{"formula": "NbWMn2", "sg": "P4/mmm", "case": "P4/mmm order with 67% unlike pairs", "xc": "DFT (PBEsol)", "average volume per atom [A^3/atom]": 13.4}
{"formula": "Cs2PoI6", "sg": "Fm-3m", "case": "+3% biaxial strain in the (110) plane", "xc": "DFT (PBEsol)", "elastic strain energy [meV atom⁻¹]": 4.995, "mean in-plane stress σ∥ (positive = tensile) [GPa]": 0.554}
{"formula": "Ta2Se3", "sg": "P21/m", "case": "-1.5% biaxial strain in the (001) plane", "xc": "HSE06 hybrid DFT", "average volume per atom [A^3/atom]": 19.6}
{"formula": "Rb2AgLuF6", "sg": "Fm-3m", "xc": "HSE06 hybrid DFT", "calculated direct band gap [eV]": 5.008, "50th-percentile optical transition energy [eV]": 16.43}
{"formula": "ZrCo2", "sg": "Fd-3m", "xc": "rev-vdW-DF2", "density of electronic states g(E) within roughly 0.2 eV on either side of the Fermi level [states/eV per atom]": 1.226}
{"formula": "Fe7Ni", "sg": "Pmmm", "case": "-1% biaxial strain in the (100) plane", "xc": "PET-OMat-S (machine-learned potential)", "average volume per atom [A^3/atom]": 11.4}
{"formula": "SnGeSi4N8", "sg": "I-4", "xc": "PET-OMat-S (machine-learned potential)", "elastic tensor component C44 [GPa]": 153.6, "Poisson's ratio (Voigt–Reuss–Hill average)": 0.276, "Vickers hardness predicted by an empirical model [GPa]": 17.04, "longitudinal sound velocity vl (polycrystalline) [km s⁻¹]": 8.992, "polycrystalline shear wave velocity [km s⁻¹]": 5.002, "Debye temperature from elastic constants [K]": 747.2}
{"formula": "CO2", "sg": "P42/mnm", "case": "at 2 GPa", "xc": "DFT-LDA", "lowest zone-centre optic mode frequency (negative when imaginary) [cm-1]": 159.8}
{"formula": "CoPd4NiSn2", "sg": "Amm2", "xc": "MACE-MPA-0 (machine-learned potential)", "lowest zone-centre optic mode frequency (negative when imaginary) [cm-1]": 41.98}
{"formula": "Cs2KRhCl6", "sg": "Fm-3m", "xc": "PET-OMat-S (machine-learned potential)", "average volume per atom [A^3/atom]": 31.5}
{"formula": "ReNiSn", "sg": "F-43m", "xc": "PET-OMat-S (machine-learned potential)", "polycrystalline shear modulus in the Voigt-Reuss-Hill approximation [GPa]": 41.73, "VRH Young's modulus [GPa]": 114.5, "elastic tensor component C11 [GPa]": 207.3, "elastic tensor component C12 [GPa]": 119.5, "elastic tensor component C44 [GPa]": 40.35, "Poisson's ratio (Voigt–Reuss–Hill average)": 0.372}
{"formula": "ZnTe", "sg": "P-3m1", "xc": "r2SCAN+D3(BJ)", "hole effective mass mh* harmonically averaged over directions [m_0]": 0.321, "measured": "ZnTe (zincblende, F-43m): hole mass 0.6 m_e"}
{"formula": "VCo3", "sg": "P63/mmc", "case": "-2% biaxial strain in the (10-10) plane", "xc": "DFT (PBEsol)", "average volume per atom [A^3/atom]": 10.1, "measured": "unstrained VCo3 (P6/mmm): volume 11.21 Å³/atom (diffraction)"}
{"formula": "C5H4N2O3S2", "sg": "P-1", "case": "-2.4% biaxial strain in the (001) plane", "xc": "CAM-B3LYP", "calculated direct band gap [eV]": 6.130}
{"formula": "Mg2SnCdSe4", "sg": "C2/m", "case": "+0.75% biaxial strain in the (010) plane", "xc": "r2SCAN meta-GGA", "average volume per atom [A^3/atom]": 23.1}
{"formula": "LuCoGaO4", "sg": "Cm", "case": "at 3 GPa", "xc": "CHGNet 0.3.0 (machine-learned potential)", "average volume per atom [A^3/atom]": 12.0}